Computed values

Within CHGNet 0.3.0 (machine-learned potential), AuCuSn2 (P3m1) (-2.4% biaxial strain in the (0001) plane) is found to have a strain energy of 4.123 meV/atom and an average of the two in-plane principal stresses (tension taken as positive) of -1.189 GPa.
Within PBEsol, Al2GaNP2 (P3m1) is found to have an a of 3.643 Å, a lattice constant c of 8.969 Å, a density ρ of 3.216 g/cm3 and an average distance from each atom to its closest neighbor of 2.138 Å.
N2NbTi (I4_1/amd) was studied in PBEsol, where its formation energy equals -1.59 eV/atom.
gamma-P3N5 (Imm2) was studied in PET-OMat-S (machine-learned potential), where its cell volume per atom equals 9.7 Å3/atom. As measured, P3N5 (Imm2) has a volume of 9.25 Å³/atom (diffraction).
Within PBEsol, CuInO6Sn2 (Pmm2) is found to have a cell volume per atom of 13.9 Å3/atom.
Ge2Ir2Tl (P-3m1) was studied in TPSS (remark: doubtful: it includes the strain energy of another functional's geometry), where its formation energy equals 0.09 eV/atom.
CdCl2 (cadmium chloride) (R-3m) was studied in PBE+D3, where its calculated min. direct gap equals 3.583 eV. Experimentally, it has a band gap of 6.4 eV (single crystal, near-normal-incidence reflectance).
Within rigid-ion Morse (force field), rutile-type zirconia is found to have a lowest Γ-point phonon frequency excluding acoustic modes (imaginary reported as negative) of 145.4 1/cm.
Pb2NbSnO6 (I4/m) was studied in r²SCAN, where its formation energy equals -1.87 eV/atom.
Within LDA, Li2CuO2 (lithium cuprate) (C2/m) (remark: doubtful) is found to have a relative energy vs. Immm ordering of 123.3 meV/atom.
A two-dimensional (2D) nanosheet of TeI (tellurium monoiodide) (+1.5% biaxial strain in its plane) was studied in PBEsol, where its average distance from each atom to its closest neighbor equals 2.889 Å, its thickness d from the bottommost to the topmost atom equals 4.522 Å, its minimum first-shell distance around I equals 2.773 Å and its maximum first-shell bond length around iodine equals 3.623 Å.
ClLiNY (R3m) was studied in GW (G0W0 from PBE), where its calculated band gap Eg equals 4.75 eV.
CoMnNi3Pd3 (P4mm) was studied in PET-OMat-S (machine-learned potential), where its shear modulus (VRH average) equals 72.78 GPa, its Young's modulus (Voigt–Reuss–Hill average) equals 188.4 GPa, its C11 equals 215.8 GPa, its C12 equals 123.0 GPa, its C13 equals 124.0 GPa and its C33 equals 201.7 GPa.
Pb2SSe (P4/mmm) was studied in PBE, where its calculated min. direct gap equals 0.359 eV. As measured, PbS0.5Se0.5 (alloy, Fm-3m) has a band gap of 0.33 eV (300 K).
Ga2SeTe (P-3m1) (+1.5% uniaxial strain along [1-100], other dimensions held) was studied in MACE-MPA-0+D3(BJ) (machine-learned potential), where its strain energy equals 1.333 meV/atom and its uniaxial stress (tension positive) equals 1.037 GPa.
SeSnTe3W (P3m1) (at 3 GPa) was studied in rev-vdW-DF2, where its cell volume per atom equals 25.4 Å3/atom.
O6Pb3Se (Cmcm) was studied in LDA, where its calculated band gap Eg equals 1.70 eV.
24R-silicon carbide (-1.5% biaxial strain in the (0001) plane) was studied in PET-MAD-S 1.6+D3(BJ) (machine-learned potential), where its cell volume per atom equals 10.0 Å3/atom. When unstrained SiC (24-layer polytype, R3m) is measured, the volume is 10.37 Å³/atom (diffraction).
Within PET-MAD-S 1.6 (machine-learned potential), Al2InO6Sc (P2_1/c) (+1% biaxial strain in the (001) plane) is found to have a cell volume per atom of 11.0 Å3/atom.
Within PET-OMat-S (machine-learned potential), In3Ni2 (P-3m1) (+2% biaxial strain in the (0001) plane) (remark: without LO-TO splitting) is found to have a highest phonon wavenumber at q = 0 (without LO–TO splitting) of 217 1/cm.
Within PBE+D3(BJ), WSTe (Cm) (-2.4% uniaxial strain along [100]) is found to have an a of 13.24 Å, a b of 3.342 Å, a lattice constant c of 10.22 Å, a density ρ of 9.035 g/cm3, an average distance from each atom to its closest neighbor of 2.500 Å and a minimum first-shell distance around S of 2.390 Å.
Within PET-OMat-S (machine-learned potential), O6Sr2TiZr (P4/mmm) (P4/mmm order with 33% unlike pairs) is found to have a relative energy vs. Fm-3m ordering of 17.18 meV/atom.
Within PBE, Co3Fe2Ni3 (Pmmm) (-2.4% uniaxial strain along [100]) is found to have an a of 3.442 Å, a b of 3.594 Å, a lattice constant c of 7.125 Å, a density ρ of 8.752 g/cm3, an average distance from each atom to its closest neighbor of 2.473 Å and a minimum first-shell distance around Fe of 2.472 Å.
Within PET-OMat-S (machine-learned potential), SnGe7 (Pmm2) is found to have a formation energy of 0.02 eV/atom.
IrPdPt2Si4 (Pm) was studied in PBEsol, where its formation energy equals -0.74 eV/atom.
Within PBEsol, SiO2 (silica) (Ama2) (-1% biaxial strain in the (100) plane) is found to have an a of 8.366 Å, a b of 8.771 Å, a lattice constant c of 4.978 Å, a density ρ of 2.185 g/cm3, an average distance from each atom to its closest neighbor of 1.619 Å and a minimum first-shell distance around Si of 1.619 Å. When unstrained SiO2 (phase not stated) is measured, the density is 2.6 g/cm³ (298 K).
MgZnSe2 (R-3m) (-1% uniaxial strain along [0001]) was studied in PET-OMat-S (machine-learned potential), where its strain energy equals 0.582 meV/atom and its uniaxial stress (tension positive) equals -0.931 GPa.
Within MACE-MPA-0 (machine-learned potential), GeSi (P3m1) (+2% biaxial strain in the (0001) plane) is found to have a lowest Γ-point phonon frequency excluding acoustic modes (imaginary reported as negative) of 63.16 1/cm.
C5Hf2NbTa2 (Imm2) (+1.5% shear strain between [100] and [001]) was studied in PBE, where its average distance from each atom to its closest neighbor equals 2.238 Å, its minimum first-shell distance around C equals 2.218 Å and its maximum first-shell bond length around carbon equals 2.347 Å.
Within r²SCAN, CoNi4Si10 (R-3m) (-1.5% uniaxial strain along [0001]) is found to have an a of 3.799 Å, a lattice constant c of 45.70 Å, a density ρ of 5.011 g/cm3, an average distance from each atom to its closest neighbor of 2.286 Å, a minimum first-shell distance around Ni of 2.281 Å and a maximum first-shell bond length around nickel of 2.347 Å.
N3Ti2Zr (P-3m1) (at 7.5 GPa) was studied in PBEsol, where its lowest Γ-point phonon frequency excluding acoustic modes (imaginary reported as negative) equals 181.4 1/cm.
Within BLYP, B3GaN3Sb (Cm) (remark: doubtful: it includes the strain energy of another functional's geometry) is found to have a formation energy of -0.17 eV/atom.